First-principles data

HSE run on NaCu3Te2 (R-3m) finished: theoretical lowest direct bandgap = 1.03 eV, calculated density = 6.15 g/cm3, decomposition energy (negative if stable) = 28 meV/atom
r2SCAN+rVV10 run on BN (P-6m2) finished: formation enthalpy = -1.41 eV atom⁻¹; vs measured: BN (hexagonal (graphite-like), P63/mmc): formation enthalpy -254 kJ/mol, or -1.32 eV/atom
r2SCAN+rVV10 run on KLaThTe4 (I212121) finished: calculated density = 6.69 g/cm3, decomposition energy (negative if stable) = 31 meV/atom, cohesive energy Ec = 4.67 eV atom⁻¹
a learned potential, on a structure that the potential relaxed and DFT didn't run on NaO (Pnma) finished: volume of the MLFF-optimized structure without DFT optimization = 12.16 Å3/atom, energy of formation ΔEf from a machine-learned interatomic potential at the geometry optimized with that potential rather than DFT = -1.284 eV atom⁻¹, ML-potential decomposition energy (negative if stable, structure relaxed by the potential and not by DFT) = -139 meV/atom; vs measured: Na2O2 (P-62m): formation enthalpy -510.9 kJ/mol (298 K); NaO (P-62m): volume 12.40 Å³/atom (diffraction)
r2SCAN linear response, mean field run on FeCaO2Br (P4mm) finished: mean-field T_N from linear-response exchange constants = 1039 K
GGA-PBE run on SnPtCa2 (F-43m) finished: calculated density = 7.34 g/cm3, cohesive energy Ec = 3.77 eV atom⁻¹, electronic DOS g(EF) = 0.00 per eV per atom
HSE run on Li4NCl (R-3m) finished: theoretical energy gap = 2.82 eV
r²SCAN run on YMg2Ga (Cmcm) finished: magnetic moment = 0.07 μB per atom
GGA-PBE run on modderite (CoAs) finished: volume = 13.5 Å3/atom; vs measured: volume 13.52 Å³/atom (diffraction)
r²SCAN run on Pd3Se2S4 (C2/c) finished: magnetic moment = 0.00 μB per atom
r2SCAN+U run on MnCoCa2O5 (Ima2) finished: calculated density = 4.17 g/cm3, electronic DOS g(EF) = 0.055 per eV per atom
r2SCAN+U run on Mo6Os2Rb2O27 (P-3) finished: magnetic moment = 0.00 μB per atom
r²SCAN run on TaTlK2Te4 (I-42m), temperature: 300, carriers: holes, doping: 19 finished: hole deformation potential = 1.0 eV, ion-clamped dielectric constant passed to AMSET = 6.4
r2SCAN+U run on Ba2NiUO6 (Fm-3m) finished: calculated density = 7.61 g/cm3, decomposition energy (negative if stable) = -11 meV/atom
r²SCAN run on MgTi2O4 (Fd-3m) (remark: the magnetic order is undecided) finished: largest local moment = 0.65 Bohr magnetons, volume magnetization μ0M = 0.29 T, modulus of the electron spin polarization P(EF) = 83 %, energy of the lowest non-ferromagnetic order relative to the ferromagnetic state = 2 meV per magnetic atom
DD-r2SCANH run on monoclinic KClO3 finished: theoretical energy gap = 10.09 eV; vs measured: band gap 8.0 eV (reflection and photoemission yield spectra)
r²SCAN run on GaMn3N (P4/mmm) finished: theoretical energy gap = 0.00 eV
GGA-PBE run on NiTm4Ge3 (Cm) finished: formation enthalpy = -0.74 eV atom⁻¹
r²SCAN run on Ni2VScSb2 (I-42d) finished: largest local moment = 1.99 Bohr magnetons, volume magnetization μ0M = 0.22 T, modulus of the electron spin polarization P(EF) = 100 %, energy of the lowest non-ferromagnetic order relative to the ferromagnetic state = 37 meV per magnetic atom
r²SCAN run on CoFe3TaHf (R3m) finished: magnetic moment = 1.16 μB per atom
r2SCAN+U run on V5CrO10 (P-1) finished: formation enthalpy = -2.50 eV atom⁻¹
r2SCAN+D3 run on AuCuRb4Cl8 (Cmmm) finished: calculated density = 3.66 g/cm3, decomposition energy (negative if stable) = 28 meV/atom
HSE run on Be2CaAsP (P-3m1) finished: theoretical lowest direct bandgap = 2.04 eV
GGA-PBE run on RbNaFe2O4 (P21) finished: magnetic moment = 0.00 μB per atom
GGA-PBE run on AuCs5Te2 (R-3m) finished: theoretical lowest direct bandgap = 2.00 eV
r2SCAN+rVV10 run on LuNaCl4 (P2/c) finished: formation enthalpy = -2.47 eV atom⁻¹
r2SCAN+rVV10 run on RbCsS (Pnma) finished: calculated density = 3.82 g/cm3, decomposition energy (negative if stable) = -22 meV/atom, cohesive energy Ec = 2.84 eV atom⁻¹
GGA-PBE run on Hf2ZnGa5 (P4/mmm) finished: modulus of rigidity (G) = 43 GPa, E-modulus = 112 GPa
r²SCAN run on RbNiMn2O6 (Cm) finished: formation enthalpy = -1.84 eV atom⁻¹
r2SCAN+U run on AcMoO3 (Pnma) finished: magnetic moment = 0.00 μB per atom
r2SCAN+rVV10 run on NbOS (P4/nmm) finished: calculated density = 6.03 g/cm3, decomposition energy (negative if stable) = 295 meV/atom, cohesive energy Ec = 6.02 eV atom⁻¹, electronic DOS g(EF) = 0.44 per eV per atom
r²SCAN run on MnCa2SbO6 (P21/c) finished: volume = 11.7 Å3/atom